First-principles data

At the MS2 level, La2BiO2 in I4/mmm (remark: doubtful: it includes the strain energy of another functional's geometry) shows a formation energy per atom of -2.8 eV/atom.

According to DFT (PBEsol), intermetallic CuAgPdSn in P2₁ (2 + 2 superlattice) has a ρ_calc of 10.36 g/cm³, a mean nearest-neighbour (NN) spacing of 2.712 Å, a lattice parameter a of 4.860 Å, a b-axis length of 5.755 Å, a lattice constant c of 9.089 Å and an angle β between the conventional lattice vectors a and c of 90.50 °.

According to MACE-MPA-0 (machine-learned potential), KNbO3 in P4mm has a V/N of 14 Å^3/atom. As measured, it has a volume of 12.98 Å³/atom (diffraction).

At the PET-OMat-S (machine-learned potential) level, MoN in P63/mmc shows a V/N of 10 Å^3/atom. Experiment gives MoN (P63mc) a volume of 10.01 Å³/atom (diffraction).